Computed values

With GGA-PBEsol, we obtain for ordered Hg0.5Zn0.5Se (P3m1) (-0.8% (10-10) biaxial strain) a V/N of 25.4 Å³ per atom.

With GGA-PBE, we obtain for CsHgSb (P63/mmc) a V/N of 42.4 Å³ per atom.

Calculations on Na3Cu5O4 (Cm) (-2.4% biaxial strain in the (001) plane) with GGA-PBEsol yield a V/N of 13.4 Å³ per atom.

Calculations on Cd6S5Se (P-4m2) with PET-OMAD-S+D3(BJ) (machine-learned potential) yield a V/N of 24.5 Å³ per atom.

Calculations on PdNi (P-3m1) (-1% (0001) biaxial strain) with GGA-PBEsol yield a V/N of 12.6 Å³ per atom.

With GGA-PBE, we obtain for RuCoIrSi6 (Imm2) a V/N of 14.3 Å³ per atom.

Calculations on SnWS4 (P-6m2) with DFT-LDA yield a V/N of 18.9 Å³ per atom.

With GGA-PBEsol, we obtain for ordered Hf0.75Zr0.25O2 (Amm2) (+0.8% (100) biaxial strain) a V/N of 11.1 Å³ per atom.

Calculations on beta-MoGe2 (I4/mmm) with MS2 yield a V/N of 14.8 Å³ per atom. Measurements on MoGe2 (Pnma) find a volume of 15.65 Å³/atom (diffraction).

Calculations on BaPbTi2O6 (I4mm) (+0.8% (001) biaxial strain) with PET-OMat-S+D3(BJ) (machine-learned potential) yield a V/N of 13.0 Å³ per atom.

With DFT-LDA, we obtain for LaYSc2O6 (Cm) (+1% biaxial strain in the (001) plane) a V/N of 12.8 Å³ per atom.

Calculations on Mg2MoN2Cl (P-6m2) with DFT-LDA yield a V/N of 12.9 Å³ per atom.

Calculations on GeWO5 (I4mm) with GGA-PBEsol yield a V/N of 16.1 Å³ per atom.

Calculations on CrNbF6 (I4/mmm) (+1.5% (001) biaxial strain) with r²SCAN yield a V/N of 17.5 Å³ per atom. In experiments on unstrained CrNbF6 (I4/mmm), the volume is 16.22 Å³/atom (293 K, diffraction).

Calculations on LuAl2N3 (Immm) with GGA-PBE yield a V/N of 10.4 Å³ per atom.

Calculations on Mn3Ag2GaO8 (P2/c) with PBE+U yield a V/N of 12.0 Å³ per atom.